DFT results

At the r²SCAN+rVV10 level, LiVMoO₆ [R3, rhombohedral] shows a magnetization M of 0.00 μB/atom.

At the DFT (r2SCAN) level, HfTiTc [I4mm] shows a volume per atom of 17.5 Å^3/atom.

At the r²SCAN+rVV10 level, AgBiS₂ [Fd3̄m, cubic] shows an effective mass of electrons of 0.27 m0.

At the HSE06+D3 level, HfGeTe₄ [Pmn2₁, orthorhombic] shows a volume per atom of 28.9 Å^3/atom. Measurements on HfGeTe4 (Cmc21) find a volume of 29.03 Å³/atom (290 K, diffraction).

At the DFT (r2SCAN) level, AgScTe₄ [P2₁/c, monoclinic] shows a volume per atom of 29.8 Å^3/atom.

According to an independent-particle absorption spectrum (r²SCAN, shifted to HSE06's gap), K₂NbO₃(OH) [Cm, monoclinic] (gap: HSE06, wavelength: 589, thickness: 500) has a theoretical blueshift of the optical absorption onset from the electronic band gap of 0.77 eV, a 589 nm refractive index of 1.94 and a birefringence at 589 nm of 0.081.

According to DFT (r2SCAN), Zr(TeO₃)₂ [P2₁, monoclinic] has a theoretical minimum direct energy gap of 4.38 eV.

According to DFT (r2SCAN), ramsdellite TiO₂ (remark: without LO-TO splitting) has a top zone-centre optical mode of 864 cm^-1. In the lab, TiO2 (rutile, P42/mnm) shows a highest zone-centre phonon of 826 cm⁻¹ (Raman).

At the DFT (r2SCAN) level, Ca3In10Sb2Te [P4/mmm] shows a magnetization M of 0.00 μB/atom.

According to DFT (r2SCAN), Na₃TiOF₅ [P2₁, monoclinic] (remark: without LO-TO splitting) has a top zone-centre optical mode of 897 cm^-1.

According to r²SCAN+rVV10, GaAlHfS₅ [P3̄m1, trigonal] has a minimum energy separation to the next conduction band for states near the CBM of 0.14 eV, a minimum VB1–VB2 splitting over states near the VBM of 0.00 eV and an electron effective mass averaged in the layer plane of 0.36 m0.

At the DFT (r2SCAN) level, Sn5O2(PO4)2 [C2] shows a ρ of 4.50 g/cc, an energy above the convex hull of competing phases of 70 meV atom⁻¹ and a cohesive energy of 4.81 eV per atom.

At the DFT (r2SCAN) level, Na₄BaSbP [R3m, rhombohedral] shows a magnetization M of 0.00 μB/atom.

At the DFT (r2SCAN) level, Ca₂PdIn [P4/mmm, tetragonal] shows a magnetization M of 0.00 μB/atom.

At the PBEsol, at 300 K with vibrations level, Hf5NiSb3 [P63/mcm] shows a mean atomic volume at room temperature from the PBEsol functional with lattice vibrations of 19.70 Å^3/atom.

At the DFT (r2SCAN) level, LaBi₂O₄Br [P4/mmm, tetragonal] shows a magnetization M of 0.00 μB/atom.

At the DFT (r2SCAN) level, La₃GaN [R3̄c, rhombohedral] shows an E_f of -0.96 eV per atom.

According to DFT (r2SCAN), Tc2SeS3 [Imm2] has a magnetization M of 0.00 μB/atom.

According to r²SCAN+rVV10, cubic perovskite CsCaH₃ has an E_f of -0.54 eV per atom.

At the DFT (r2SCAN) level, CdCrO4 [Cmcm] shows a ρ of 4.41 g/cc, an energy above the convex hull of competing phases of -109 meV atom⁻¹ and a cohesive energy of 4.36 eV per atom. When it is measured, the density is 4.5 g/cm³ (orthorhombic, 298 K).

According to hybrid DFT (HSE06), NaZn₂AlTe₄ [I4̄, tetragonal] has a theoretical minimum direct energy gap of 2.01 eV.

At the DFT (r2SCAN) level, CaHF [P6̄2m, hexagonal] shows a ρ of 2.69 g/cc, an energy above the convex hull of competing phases of 48 meV atom⁻¹ and a cohesive energy of 4.18 eV per atom.

According to DD-r²SCANH with spin-orbit coupling, PbZnVO₄(OH) [P2₁2₁2₁, orthorhombic] has an Eg^dir − Eg (DD-r2SCANH) of 0.01 eV.

At the a constant relaxation time in r²SCAN with spin-orbit coupling level, SrSiH₆ [R3̄m, rhombohedral] (temperature: 600, doping: 21) shows a thermoelectric power for 10²¹ holes/cm³ at 600 K assuming a constant relaxation time of 231 μV/K.

At the r²SCAN+rVV10 level, VO(PO4) [P4/n] shows an E_f of -2.48 eV per atom. When VO(PO4) (phase not stated) is measured, the formation enthalpy is -2.4556 eV/atom (298 K).

At the isotropic Eliashberg theory in PBEsol level, fluorite-type PtSn₂ [Fm3̄m, cubic] shows an isotropic Eliashberg Tc of 0.0 K.

According to DD-RSH-CAM with spin-orbit coupling, CuInCl₄ [I4̄, tetragonal] has a theoretical Eg of 5.04 eV.

At the DFT (r2SCAN) level, CsPb2Ta3O10 [P4/mmm] shows an effective mass of electrons of 0.46 m0.

According to PBEsol with the coupling to phonons, LiTi₃P₄ [R3̄m, rhombohedral] has an electronic specific heat coefficient γ of 13.70 mJ/(mol K²).

According to PET-OMat, anharmonic (SCPH) (on a structure that the potential relaxed and DFT didn't), KCdI₃ [Cmcm, orthorhombic] (temperature: 300) has a static ω_min in the supercell (SCPH, ML potential, T = 300 K) of 14 cm^-1, a SCPH static frequency of the lowest cell-doubling phonon at room temperature with an MLIP of 14 cm^-1, an anharmonicity metric σA (MLFF-based SCPH, T = 300 K) of 0.53, a vibrational free energy F_vib at room temperature (SCPH, ML potential) of -95.5 meV atom⁻¹ and a dynamical stabilization temperature (SCPH, machine-learned potential) of 0.0 K.

At the DFT (r2SCAN) level, Na2Sr2Ti4VSi2O16(PO4) [C2] shows a lowest principal piezoelectric d coefficient (E ∥ polar axis) of -1.7 pC/N and a max. thickness-shear k² of 8.7 %.

At the DFT (r2SCAN) level, Al3AsS3 [Pmm2] shows a magnetization M of 0.00 μB/atom.